First-principles data

At the r2SCAN level, Zr₆C₅ (C2/m) shows a V/N of 14.3 Å^3/atom.

According to HSE06, Al₃LaCaO₇ (P2₁) has a net spin moment of 0.00 μB per atom.

At the r2SCAN level, the (1 0 0) face of dichromium carbide (Cr₂C) (Pnnm) shows a WF of 3.72 eV.

At the LDA level, the (112̄0) Zr₃N surface (P6₃22) shows a WF of 3.65 eV.

At the r2SCAN level, the (0 2 1) La₂₃PdO₄₈ surface (Pm) (remark: may be polar) shows a surface energy of 0.79 J m-2.

At the r2SCAN+rVV10 level, VAl₂Te₄ (R3̄m) shows a bulk modulus B of 30 GPa.

According to r2SCAN+rVV10, Hg5Cd12GeSe6S12 (Cm) (no spin) has a ρ of 5.75 g cm⁻³ and a cohesive energy E_c of 2.69 eV atom⁻¹.

At the r2SCAN level, the (1 0 1) Hf₂₂UMgO₂₄N₁₆ surface (P1) (remark: may be polar) shows a surface energy of 1.36 J m-2.

At the r2SCAN+rVV10 level, LuLaSe₃ (Pnma) shows a ρ of 7.20 g cm⁻³, an energy above the convex hull of competing phases of 31 meV/atom and a cohesive energy E_c of 5.58 eV atom⁻¹.

According to r2SCAN+rVV10, Al₂BaTe₄ (Cccm) has a ΔH_f of -1.06 eV atom⁻¹.

According to r2SCAN, the (0 0 1) TlAg₂Zn₂As₃O₁₂ surface (I4₁/acd) (remark: perhaps lowered by a distortion) has a surface energy of 0.81 J m-2.

According to HSE06 with spin-orbit coupling where it matters, over all directions, GaInO₃ (Pnma) has an average electron effective mass of 0.26 mₑ.

According to r2SCAN+rVV10, SrY2Se4 (Pnma) has a ΔH_f of -2.28 eV atom⁻¹.

When NaNbO3 (R3c) is measured, the volume is 11.93 Å³/atom (84 K, diffraction). According to r2SCAN+rVV10, rhombohedral sodium niobate (R3c) has a V/N of 11.8 Å^3/atom.

At the r2SCAN level, the (1 1 3) FeGeSi₃₀ surface (P1) (without spin polarization) (remark: may be polar) shows a surface energy of 1.55 J m-2.

At the r2SCAN level, TiWN2 (P63/mmc) shows a shear modulus G of 164 GPa and a Young's modulus E of 423 GPa.

At the r2SCAN level, Co₁₁Fe (P3̄m1) shows a V/N of 10.9 Å^3/atom.

At the r2SCAN+rVV10 level, the (1 5 0) ordered In₀.₃Al₀.₇Sb surface (C222) shows a surface energy of 0.70 J m-2.

According to HSE06+D3, Cs₃SbSe₄ (Pnma) has a ΔH_f of -1.05 eV atom⁻¹.

According to r2SCAN, lithium orthoniobate (Li₃NbO₄) (I4̄2m) has a ΔH_f of -2.58 eV atom⁻¹.

According to PBEsol, Al₂InNb (I4/mmm) has a net spin moment of 0.00 μB per atom.

According to r2SCAN, ZnCo₃Ge₄ (R3̄m) has a net spin moment of 0.00 μB per atom.

At the r2SCAN level, LuPrO₃ perovskite (remark: 4f moments left out) shows a net spin moment of 0.00 μB per atom.

According to r2SCAN, the (2 0 1) face of scandium oxide (Sc₂O₃) (Pna2₁) has a surface energy of 1.47 J m-2.